DFT results

Heusler Ru2MnSi (space group Fm-3m)
functional: PBE+D3
volume per atom: 12.6 Å^3/atom

Bi2O2Se (space group I4/mmm)
functional: r²SCAN
volume per atom: 18.6 Å^3/atom
experiment: volume 18.49 Å³/atom (diffraction)